Within DFT-PBE, EuTa2O6 [P4/mmm] is found to have a lattice constant a of 3.967 Å, a lattice constant c of 8.005 Å, a density of 8.038 g/cm³, a mean distance to the nearest neighbour of 2.061 Å, a shortest distance from O to its first shell of neighbours of 1.926 Å and a longest distance from O to its first shell of neighbours of 2.077 Å.

Within DFT-PBE, ordered Ge0.5Si0.5O2 [F-43m, cubic] (remark: doubtful) is found to have a lattice constant a of 7.724 Å.

CuGaI4 [P2/m] (at 1.5 GPa) was studied in r2SCAN+D3(BJ), where its lattice constant a equals 6.484 Å, its lattice constant b equals 3.966 Å, its lattice constant c equals 6.822 Å, its density equals 6.066 g/cm³, its mean distance to the nearest neighbour equals 2.768 Å and its shortest distance from Cu to its first shell of neighbours equals 2.791 Å.

ErCo2In3 [Cmcm, orthorhombic] was studied in DFT-PBE, where its lattice constant a equals 9.230 Å, its lattice constant b equals 8.756 Å and its lattice constant c equals 5.698 Å.

YFe6Ge6 [Cmcm, orthorhombic] was studied in DFT-PBE, where its lattice constant a equals 8.169 Å, its lattice constant b equals 17.70 Å and its lattice constant c equals 5.115 Å. Measurements on YFe6Ge6 (Cmcm) find a = 8.116, b = 17.672, c = 5.12 Å (295 K, on the paper's own axes).

AgCoSbF6 [P42nm] was studied in PBE+U, where its lattice constant a equals 5.325 Å and its lattice constant c equals 9.997 Å.

Within DFT-PBE, Al4HfZrC5 [R3m, rhombohedral] is found to have a lattice constant a of 3.341 Å, a lattice constant c of 41.05 Å, a density of 5.494 g/cm³, a mean distance to the nearest neighbour of 2.092 Å, a shortest distance from C to its first shell of neighbours of 1.949 Å and a longest distance from C to its first shell of neighbours of 2.383 Å.

Within DFT-PBEsol, GaCdInO4 [R3m] (at 7.5 GPa) is found to have a lattice constant a of 3.322 Å, a lattice constant c of 26.77 Å, a density of 7.030 g/cm³, a mean distance to the nearest neighbour of 2.007 Å and a mean distance from the Ga site to its 5 nearest neighbours of 1.920 Å.